- TiIn (space group P4/mmm): r2SCAN+rVV10 formation enthalpy -0.28 eV/atom
- Mg$_2$Ge$_3$O$_8$ (space group C2/m): HSEsol formation enthalpy -2.17 eV/atom
- KNH$_2$ (potassamide) (space group P2$_1$/m): r2SCAN+rVV10 formation enthalpy -0.45 eV/atom [experiment: formation enthalpy = -128.9 kJ/mol, or -0.3339 eV/atom (powder, 298.15 K, National Bureau of Standards selected thermochemical value)]
- YTiNi (space group P4/nmm): DFT (r2SCAN) formation enthalpy -0.31 eV/atom